r2SCAN+SOC run on TaRhP (010) (space group Pnma, No. 62), 7.5-Å-thick slab finished: calculated E_gap = 0.00 eV; vs experiment: bulk TaRhP (C37 (Co2Si type), Pnma): band gap 0 eV (a metal, no gap)
HSE06 run on Co3PdNi (11-20) (space group R3m, No. 160), 7.6-Å-thick slab finished: calculated E_gap = 0.00 eV
r²SCAN run on Co2ZnSi (space group P4/mmm), (110) surface, 15.2 Å film finished: calculated E_gap = 0.00 eV
r²SCAN run on TiPd2Sn, (100) surface slab, approximately 8 Å in thickness, {110}-oriented in the parent tetragonal frame, rhodium in place of the outermost palladium finished: calculated E_gap = 0.00 eV
rev-vdW-DF2 run on romarchite (stannous oxide), 2D form, 3L finished: calculated E_gap = 0.72 eV; vs experiment: SnO (P4/nmm): optical gap 4.2 eV (nanostructure, 1 layer, electron energy-loss onset)
vdW-DF-cx run on SrMg2As2 (space group P-3m1, No. 164) finished: calculated E_gap = 1.49 eV
PBEsol run on Sr2In2O5, (100) surface slab, ≈14-Å-thick layer with the outermost Sr substituted by Ba, indices in the ordered crystal's lattice basis finished: calculated E_gap = 1.48 eV
evGW0@r2SCAN run on AlGaTe5 (space group Cmc21) finished: calculated E_gap = 1.44 eV
PBEsol run on SrMgIn3 (100) (space group I-4m2, No. 119), 9.3-Å-thick slab finished: calculated E_gap = 0.00 eV
optPBE-vdW run on La5ScZn4, (110) surface slab, t ≈ 8 Å, outermost Zn atoms replaced with Cu finished: calculated E_gap = 0.00 eV
r²SCAN run on Ag2Cu3 (space group P4/mmm), (100) surface, 4.2 Å film finished: calculated E_gap = 0.00 eV
r2SCAN+SOC run on Ta4W (100) (space group I4/m, No. 87), 3.6-Å-thick slab finished: calculated E_gap = 0.00 eV
HSE12s run on TaPt3Ni (space group C2/c, No. 15) finished: calculated E_gap = 0.00 eV
HSE06 run on Ti5FeN6 (space group C2/m, No. 12) (remark: not the ground state) finished: calculated E_gap = 0.00 eV
HISS+SOC run on cesium tin fluoride (010) (space group Pnma, No. 62), 6.8-Å-thick slab finished: calculated E_gap = 3.94 eV
GW (G0W0 from r2SCAN) run on Tl2MnBr6 (space group Fm-3m, No. 225) finished: calculated E_gap = 1.74 eV